GGA-PBEsol predicts that the Co-Ag-Pd compound Co2AgPd (P2/m, #10) (ferromagnetic order) has an atomic volume of 13.2 Å³ per atom.
PET-OMat-S (machine-learned potential) predicts that CCrNTi (R3m, #160) has an atomic volume of 9.4 Å³ per atom.
GGA-PBE predicts that CuPt-ordered AlAs2Ga (uniaxially strained by -1.5% along [0001]) has an atomic volume of 23.6 Å³ per atom.
SevenNet-0 (machine-learned potential) predicts that AsGa2In2P2Sb (Pmm2, #25) has an atomic volume of 26.4 Å³ per atom.
GGA-PBEsol gives CaZn5O6 (calcium zinc oxide) (R3, #146) an atomic volume of 12.5 Å³ per atom.
GGA-PBEsol gives Sr2RuSnO6 (strontium ruthenium tin oxide) (P4/mmm, #123) (P = 5 GPa) (remark: doubtful) an atomic volume of 12.3 Å³ per atom.
GGA-PBEsol gives the W-Mo compound W3Mo (P2/m, #10) (uniaxially strained by -1.5% along [100]) an atomic volume of 15.5 Å³ per atom.
GGA-PBE predicts that the Al-Ir compound AlIr (R-3m, #166) has an atomic volume of 14.4 Å³ per atom.
DFT-LDA gives AgBiF4 (silver bismuth fluoride) (R-3m, #166) an atomic volume of 14.5 Å³ per atom.
MACE-MPA-0 (machine-learned potential) predicts that NaBiS2 (sodium bismuth sulfide) (I41/amd, #141) has an atomic volume of 24.0 Å³ per atom.
PET-MAD-S 1.6 (machine-learned potential) predicts that the W-Al compound WAl5 (P6322, #182) (uniaxially strained by -0.8% along [0001]) has an atomic volume of 15.0 Å³ per atom.
optB88-vdW predicts that GaAlAsSb (Pmm2) has an atomic volume of 27.0 Å³ per atom.
DFT-LDA predicts that Ba2HfO4 (barium hafnium oxide) (I4/mmm, #139) (P = 4 GPa) has an atomic volume of 15.5 Å³ per atom.
rev-vdW-DF2 predicts that the Mg-Zn compound Mg3Zn (Pm-3m, #221) has an atomic volume of 20.7 Å³ per atom.
Experimentally, MnS (F-43m) has a volume of 21.95 Å³/atom (diffraction). SevenNet-0 (machine-learned potential) predicts that MnS (R-3m) has an atomic volume of 16.8 Å³ per atom.
GGA-PBE gives AlB3P4 (P-43m, #215) (uniaxially strained by +1% along [111]) an atomic volume of 14.1 Å³ per atom.
GGA-PBEsol predicts that Al2BN3 (P3m1, #156) (P = 3 GPa) has an atomic volume of 8.9 Å³ per atom.
GFN1-xTB (tight binding) gives Ge3Sn (P-4m2) (-1.2% uniaxial strain along [110]) an atomic volume of 26.0 Å³ per atom.
Stillinger-Weber (force field) predicts that Cd2Hg2S3Se (P3m1, #156) (biaxially strained by -0.5% in the (11-20) plane) has an atomic volume of 25.5 Å³ per atom.
GGA-PBE predicts that the Nb-Ni-Al compound NbNiAl2 (I-4m2, #119) (uniaxially strained by +2% along [100]) has an atomic volume of 14.9 Å³ per atom.
As measured, Bi (R-3m) at ambient pressure has a volume of 34.99 Å³/atom (4 K, diffraction). MACE-MPA-0 (machine-learned potential) predicts that Bi (P4/nmm, #129) (P = 0.5 GPa) has an atomic volume of 34.4 Å³ per atom.
GGA-PBEsol gives CNbPW (Pmma, #51) an atomic volume of 12.9 Å³ per atom.
Measurements on CuAl2 (I4/mcm) find a volume of 14.96 Å³/atom (diffraction). PET-OMat-S (machine-learned potential) gives the Cu-Al compound CuAl2 (I4/mmm, #139) an atomic volume of 14.5 Å³ per atom.
r²SCAN predicts that Hf8N5 (hafnium nitride) (P-4m2, #115) (uniaxially strained by +1.2% along [001]) has an atomic volume of 14.2 Å³ per atom.